{"formula": "Sn6H16O4P2", "sg": "P-1, No. 2", "case": "+0.75% biaxial strain in the (100) plane", "xc": "HSE06+D3", "a [angstrom]": 5.675, "cell parameter along the b axis [angstrom]": 7.585, "c lattice constant [angstrom]": 11.50, "calculated density [g/cm^3]": 3.079, "mean nearest-neighbor separation [angstrom]": 1.557, "d_min(Sn–first shell) [angstrom]": 1.697}
{"formula": "SrHfN2O8", "sg": "P-3, No. 147", "xc": "HSE", "a [angstrom]": 4.634, "c lattice constant [angstrom]": 7.487, "calculated density [g/cm^3]": 5.034, "mean nearest-neighbor separation [angstrom]": 1.527}
{"formula": "CaAg2S2", "sg": "P-3m1, No. 164", "case": "at 20 GPa", "xc": "HSE", "a [angstrom]": 3.955, "c lattice constant [angstrom]": 6.300, "calculated density [g/cm^3]": 6.224, "mean nearest-neighbor separation [angstrom]": 2.515, "d_min(Ca–first shell) [angstrom]": 2.669, "longest Ca bond length in the first coordination shell [angstrom]": 2.669}
{"formula": "chalcopyrite cadmium tin phosphide", "sg": "I-42d, No. 122", "case": "+3% biaxial strain in the (001) plane", "xc": "HSE", "a [angstrom]": 6.110, "c lattice constant [angstrom]": 11.18, "calculated density [g/cm^3]": 4.663, "mean nearest-neighbor separation [angstrom]": 2.552, "d_min(Cd–first shell) [angstrom]": 2.617, "longest Cd bond length in the first coordination shell [angstrom]": 2.617, "lab value": "unstrained CdSnP2 (I-42d): a = 5.9, c = 11.52 Å; unstrained CdSnP2 (chalcopyrite, I-42d): density = 4.853 g/cm³ (X-ray)"}
{"formula": "Ti7Mn2", "sg": "C2/m, No. 12", "case": "-1.6% biaxial strain in the (001) plane", "xc": "r²SCAN", "a [angstrom]": 9.914, "cell parameter along the b axis [angstrom]": 2.992, "c lattice constant [angstrom]": 9.706, "calculated density [g/cm^3]": 5.420, "mean nearest-neighbor separation [angstrom]": 2.507, "d_min(Ti–first shell) [angstrom]": 2.443}
{"formula": "SrIr2P2", "sg": "I4/mmm, No. 139", "case": "+3% uniaxial strain along [110]", "xc": "r²SCAN", "a [angstrom]": 3.996, "c lattice constant [angstrom]": 11.87, "calculated density [g/cm^3]": 9.359, "mean nearest-neighbor separation [angstrom]": 2.547, "d_min(Sr–first shell) [angstrom]": 3.253, "longest Sr bond length in the first coordination shell [angstrom]": 3.578}
{"formula": "Cs2PbO2", "sg": "P-1, No. 2", "xc": "r²SCAN", "a [angstrom]": 7.873, "cell parameter along the b axis [angstrom]": 8.144, "c lattice constant [angstrom]": 10.96, "calculated density [g/cm^3]": 5.793, "mean nearest-neighbor separation [angstrom]": 2.477}
{"formula": "C7H7IN2S", "sg": "P-1, No. 2", "case": "at 2 GPa", "xc": "HSE06+D3", "a [angstrom]": 5.073, "cell parameter along the b axis [angstrom]": 8.416, "c lattice constant [angstrom]": 9.564, "calculated density [g/cm^3]": 2.307, "mean nearest-neighbor separation [angstrom]": 1.199, "mean distance between the I site and its first-shell neighbors [angstrom]": 2.074}
{"formula": "Mg2Hg2S3Te", "sg": "Pmmm", "xc": "r²SCAN", "a [angstrom]": 3.876, "cell parameter along the b axis [angstrom]": 5.780, "c lattice constant [angstrom]": 7.792, "calculated density [g/cm^3]": 6.406, "mean nearest-neighbor separation [angstrom]": 2.711}
{"formula": "Zr3TaNb8", "sg": "R3m, No. 160", "xc": "r²SCAN", "a [angstrom]": 5.505, "c lattice constant [angstrom]": 27.04, "calculated density [g/cm^3]": 8.409, "mean nearest-neighbor separation [angstrom]": 2.887, "d_min(Zr–first shell) [angstrom]": 3.161, "longest Zr bond length in the first coordination shell [angstrom]": 3.420}
{"formula": "C2CuN2Se2", "sg": "C2/m, No. 12", "case": "at 2 GPa", "xc": "r2SCAN+D3(BJ)", "a [angstrom]": 11.51, "cell parameter along the b axis [angstrom]": 3.469, "c lattice constant [angstrom]": 5.738, "calculated density [g/cm^3]": 3.974, "mean nearest-neighbor separation [angstrom]": 1.531, "d_min(N–first shell) [angstrom]": 1.161}
{"formula": "ZrVMo2N4", "sg": "P3m1, No. 156", "xc": "r²SCAN", "a [angstrom]": 2.886, "c lattice constant [angstrom]": 11.31, "calculated density [g/cm^3]": 7.940, "mean nearest-neighbor separation [angstrom]": 2.145}
{"formula": "Bi", "sg": "Pnma", "xc": "GGA-PBEsol", "a [angstrom]": 6.373, "cell parameter along the b axis [angstrom]": 4.566, "c lattice constant [angstrom]": 4.561, "calculated density [g/cm^3]": 10.46, "mean nearest-neighbor separation [angstrom]": 3.213, "lab value": "Bi (rhombohedral, R-3m): density = 9.8 g/cm³ (298 K)"}
{"formula": "C9H11NO3", "sg": "P1", "xc": "HSE06+D3", "a [angstrom]": 4.738, "cell parameter along the b axis [angstrom]": 6.517, "calculated density [g/cm^3]": 1.386, "mean nearest-neighbor separation [angstrom]": 1.125, "lab value": "a = 4.801, b = 6.552, c = 7.505 Å (single crystal, 173 K, single-crystal X-ray diffraction, on the paper's own axes)"}
{"formula": "In3GaV4O16", "sg": "C2, No. 5", "xc": "HSE", "a [angstrom]": 9.301, "cell parameter along the b axis [angstrom]": 11.23, "c lattice constant [angstrom]": 6.641, "calculated density [g/cm^3]": 5.690, "mean nearest-neighbor separation [angstrom]": 1.813, "angle β between the conventional lattice vectors a and c [°]": 132.7}
{"formula": "HfZrSi2C4", "sg": "P3m1, No. 156", "case": "+3% biaxial strain in the (0001) plane", "xc": "r²SCAN", "a [angstrom]": 3.427, "c lattice constant [angstrom]": 10.83, "calculated density [g/cm^3]": 5.638, "mean nearest-neighbor separation [angstrom]": 1.989, "d_min(Zr–first shell) [angstrom]": 2.128, "longest Zr bond length in the first coordination shell [angstrom]": 2.217}
{"formula": "Mo3S3Se2Te", "sg": "P3m1", "xc": "rev-vdW-DF2", "a [angstrom]": 3.275, "c lattice constant [angstrom]": 19.19, "calculated density [g/cm^3]": 6.235, "mean nearest-neighbor separation [angstrom]": 2.494}
{"formula": "CdPbHg6Se8", "sg": "Pm", "xc": "r²SCAN", "a [angstrom]": 7.250, "cell parameter along the b axis [angstrom]": 8.837, "c lattice constant [angstrom]": 7.673, "calculated density [g/cm^3]": 7.279, "mean nearest-neighbor separation [angstrom]": 2.691, "angle β between the conventional lattice vectors a and c [°]": 90.43}
{"formula": "NiCo5Al4", "sg": "P4/mmm, No. 123", "case": "at 5 GPa", "xc": "GGA-PBEsol", "a [angstrom]": 2.802, "c lattice constant [angstrom]": 13.82, "calculated density [g/cm^3]": 7.060, "mean nearest-neighbor separation [angstrom]": 2.407, "average Ni-site bond length (8 nearest neighbors) [angstrom]": 2.374}
{"formula": "Be2F3I", "sg": "Cm", "xc": "HSE06+D3", "a [angstrom]": 11.63, "cell parameter along the b axis [angstrom]": 4.628, "c lattice constant [angstrom]": 4.776, "calculated density [g/cm^3]": 2.772, "mean nearest-neighbor separation [angstrom]": 1.700, "angle β between the conventional lattice vectors a and c [°]": 109.8}
{"formula": "Ruddlesden–Popper Sr3V2O7", "sg": "I4/mmm, No. 139", "case": "at 4.5 GPa", "xc": "r²SCAN", "a [angstrom]": 3.813, "c lattice constant [angstrom]": 19.99, "calculated density [g/cm^3]": 5.447, "mean nearest-neighbor separation [angstrom]": 2.070, "d_min(Sr–first shell) [angstrom]": 2.453, "longest Sr bond length in the first coordination shell [angstrom]": 2.701, "lab value": "Sr3V2O7 (tetragonal, I4/mmm) at ambient pressure: a = 3.839, c = 20.25 Å (polycrystal, powder X-ray diffraction)"}
{"formula": "Zr5SSe9", "sg": "P3m1", "case": "-1% biaxial strain in the (0001) plane", "xc": "HSE06+D3", "a [angstrom]": 3.725, "c lattice constant [angstrom]": 31.53, "calculated density [g/cm^3]": 5.254, "mean nearest-neighbor separation [angstrom]": 2.658, "d_min(Zr–first shell) [angstrom]": 2.556, "longest Zr bond length in the first coordination shell [angstrom]": 2.687}
{"formula": "Fe3Co3PdNi5", "sg": "Pmm2, No. 25", "case": "at 8 GPa", "xc": "GGA-PBEsol", "a [angstrom]": 3.493, "cell parameter along the b axis [angstrom]": 3.529, "c lattice constant [angstrom]": 10.42, "calculated density [g/cm^3]": 9.617, "mean nearest-neighbor separation [angstrom]": 2.438, "d_min(Co–first shell) [angstrom]": 2.420}
{"formula": "PtCuPTe2", "sg": "Cmc21, No. 36", "case": "+1% biaxial strain in the (100) plane", "xc": "r²SCAN", "a [angstrom]": 3.952, "cell parameter along the b axis [angstrom]": 17.51, "c lattice constant [angstrom]": 6.314, "calculated density [g/cm^3]": 8.281, "mean nearest-neighbor separation [angstrom]": 2.493, "d_min(Te–first shell) [angstrom]": 2.502}
{"formula": "CaCd2P2", "sg": "P-3m1, No. 164", "xc": "GGA-PBEsol", "a [angstrom]": 4.254, "c lattice constant [angstrom]": 6.938, "calculated density [g/cm^3]": 4.993, "mean nearest-neighbor separation [angstrom]": 2.673, "lab value": "a = 4.277, c = 7.031 Å (diffraction), density = 4.87 g/cm³ (CaAl2Si2 type, X-ray density, X-ray diffraction)"}
{"formula": "Li2AgF3", "sg": "P-3m1", "case": "at 6 GPa", "xc": "HSE", "a [angstrom]": 2.873, "c lattice constant [angstrom]": 7.942, "calculated density [g/cm^3]": 5.227, "mean nearest-neighbor separation [angstrom]": 2.057, "d_min(F–first shell) [angstrom]": 1.977, "longest F bond length in the first coordination shell [angstrom]": 1.998}
{"formula": "Ag2AlGaSe4", "sg": "I-4, No. 82", "case": "-1.6% biaxial strain in the (001) plane", "xc": "r²SCAN", "a [angstrom]": 5.909, "c lattice constant [angstrom]": 11.22, "calculated density [g/cm^3]": 5.327, "mean nearest-neighbor separation [angstrom]": 2.458, "d_min(Ga–first shell) [angstrom]": 2.417, "longest Ga bond length in the first coordination shell [angstrom]": 2.417}
{"formula": "In2AlGaP2As2", "sg": "P2, No. 3", "xc": "HSE", "a [angstrom]": 5.769, "cell parameter along the b axis [angstrom]": 5.772, "c lattice constant [angstrom]": 5.803, "calculated density [g/cm^3]": 4.625, "mean nearest-neighbor separation [angstrom]": 2.456}
{"formula": "Fe3N2", "sg": "I4/mmm, No. 139", "case": "no spin", "xc": "r²SCAN", "a [angstrom]": 2.787, "c lattice constant [angstrom]": 11.27, "calculated density [g/cm^3]": 7.421, "mean nearest-neighbor separation [angstrom]": 1.843}
{"formula": "cubic lanthanum gallate", "xc": "GGA-PBEsol", "a [angstrom]": 3.866, "calculated density [g/cm^3]": 7.374, "mean nearest-neighbor separation [angstrom]": 2.093, "lab value": "LaGaO3 (perovskite, Pnma): density = 7.208 g/cm³ (from unit-cell volume)"}
{"formula": "Cd2SnZnO4", "sg": "Imm2", "xc": "r²SCAN", "a [angstrom]": 5.702, "cell parameter along the b axis [angstrom]": 5.860, "c lattice constant [angstrom]": 7.920, "calculated density [g/cm^3]": 5.934, "mean nearest-neighbor separation [angstrom]": 2.089}
{"formula": "CoNi2Ga", "sg": "P4/mmm", "xc": "r²SCAN", "a [angstrom]": 3.609, "c lattice constant [angstrom]": 3.478, "calculated density [g/cm^3]": 9.017, "mean nearest-neighbor separation [angstrom]": 2.506, "d_min(Co–first shell) [angstrom]": 2.506, "longest Co bond length in the first coordination shell [angstrom]": 2.552}